Simulation summary

crystal & space group & system & functional & remark & volume [Å³ per atom] & observed \\
\hline
KReF6 & R-3m, #166 & - & DFT (PBEsol) & - & 15.4 & - \\
hcp Sn & P63/mmc, #194 & - & AM05 & - & 26.2 & Sn (I41/amd): volume = 27.05 Å³/atom (diffraction) \\
NiSi2P3 & Cm, #8 & - & DFT (PBEsol) & - & 17.1 & - \\
La3Au2Sn4 & C2/m, #12 & - & SevenNet-0 (machine-learned potential) & - & 28.3 & - \\
ZrNbAg6 & Amm2 & - & DFT (r2SCAN) & - & 18.1 & - \\
NbW2Se6 & Cm, #8 & - & rVV10 & - & 21.7 & - \\
OCl2 & I41/amd & at 1 GPa & rev-vdW-DF2 & - & 19.4 & - \\
Ag3P11 & Cm, #8 & ε_biax = +2% in the (100) plane & DFT (r2SCAN) & - & 21.1 & unstrained Ag3P11 (Cm): volume = 20.31 Å³/atom (diffraction) \\
SiH4 & C2/c & at 2 GPa & HSE06+D3 & doubtful: two programs disagree under rev-vdW-DF2 & 10.3 & - \\
WAu5 & P-62m, #189 & ε_biax = +2.4% in the (0001) plane & vdW-DF & - & 19.1 & - \\
LaFe2Si & P63/mmc, #194 & - & DFT (r2SCAN) & - & 18.8 & - \\
rhombohedral Bi & R-3m, #166 & -0.75% [11-20] uniaxial strain & PET-OMat-S (machine-learned potential) & - & 36.5 & unstrained Bi (R-3m): volume = 35.07 Å³/atom (78 K, diffraction) \\
Rb3K2AgSb2 & R-3m, #166 & - & r²SCAN+SOC & - & 39.3 & - \\
Mg2SeS & Pmc21, #26 & - & hybrid DFT (HSE06) & - & 24.4 & - \\
Lu2SnO & P4/nmm, #129 & - & DFT (r2SCAN) & - & 20.7 & - \\
In3GaTe2S2 & F222, #22 & - & DFT (PBEsol) & doubtful: the k-mesh, or the interpolation on it, may be too coarse & 26.9 & - \\